Computed values

At the PET-MAD-S 1.6+D3(BJ) (machine-learned potential) level, Sc2MgTe4 (R-3m) shows an atomic volume of 28.8 Å³/atom.
According to MACE-MPA-0 (machine-learned potential), Li7Pt (Fm-3m) has an atomic volume of 15.9 Å³/atom.
At the r2SCAN+rVV10 level, Pd2NiIn (P4/mmm) shows an atomic volume of 14.8 Å³/atom.
At the r2SCAN+SOC level, Ca2PtAu (Amm2) shows an atomic volume of 23.9 Å³/atom.
At the rev-vdW-DF2 level, Pd3NiZr4P4 (Fmm2) shows an atomic volume of 18.7 Å³/atom.
At the r2SCAN+D3(BJ) level, C6H2Br2N2O (P212121) (P = 2 GPa) shows an atomic volume of 12.5 Å³/atom. Experimentally, C6H2Br2N2O (P212121) at ambient pressure has a volume of 13.87 Å³/atom (200 K, diffraction).
At the MACE-MPA-0 (machine-learned potential) level, MgSc2CSn (P4/mmm) shows an atomic volume of 17.9 Å³/atom.
At the PBEsol level, TiCaN2 (I-42d) shows an atomic volume of 14.0 Å³/atom. In the lab, TiCaN2 (Pmmn) shows a volume of 13.41 Å³/atom (293 K, diffraction).
According to r2SCAN, KAg3S2 (R-3m) has an atomic volume of 23.2 Å³/atom.
According to SevenNet-l3i5 (machine-learned potential), AgPAsN (C2) (C2 ordering, 36% unlike pairs) has an atomic volume of 18.6 Å³/atom.
According to CHGNet 0.3.0+D3(BJ) (machine-learned potential), tungsten bronze Nb5LaK2O15 has an atomic volume of 13.9 Å³/atom.
According to vdW-DF3-opt1, C5H4N2O2 (P21/m) has an atomic volume of 9.2 Å³/atom. When it is measured, the volume is 10.17 Å³/atom (293 K, diffraction).
According to r2SCAN, Sc6AlGaO2 (Fmmm) (-1.5% uniaxial strain along [010]) has an atomic volume of 16.9 Å³/atom.
According to PBEsol, GaAuCu2Se4 (I-42m) (biaxially strained by +2% in the (100) plane) has an atomic volume of 22.1 Å³/atom.
According to r2SCAN+D3(BJ), C8H2Cl4O4 (C2/m) (P = 4.5 GPa) has an atomic volume of 11.8 Å³/atom.
According to PBEsol, Ir3Co (Pm-3m) has an atomic volume of 13.2 Å³/atom.
According to vdW-DF2, LaIn2NaP2 (P-3m1) has an atomic volume of 26.4 Å³/atom.
According to rigid-ion Morse (force field), Sc2O3 (Pbca) has an atomic volume of 11.6 Å³/atom. Experimentally, Sc2O3 (Ia-3) has a volume of 11.89 Å³/atom (296 K, diffraction).
At the PET-OMAD-S (machine-learned potential) level, Al4SSe5 (C2/m) shows an atomic volume of 20.3 Å³/atom.
At the PBEsol level, ZnLiGe (P63/mmc) shows an atomic volume of 15.7 Å³/atom. Experiment gives ZnLiGe (P-6m2) a volume of 16.49 Å³/atom (diffraction).
According to MACE-MPA-0 (machine-learned potential), SnNi14Mn (P4/mmm) has an atomic volume of 11.5 Å³/atom.
According to r2SCAN, PdNi2B (Cmcm) (-1% biaxial strain in the (001) plane) has an atomic volume of 10.2 Å³/atom.
At the rSCAN level, Ga6NP4As (P3m1) shows an atomic volume of 19.4 Å³/atom.
According to PBEsol, URe2 (Fd-3m) has an atomic volume of 17.7 Å³/atom. Measurements on URe2 (P63/mmc) find a volume of 18.24 Å³/atom (diffraction).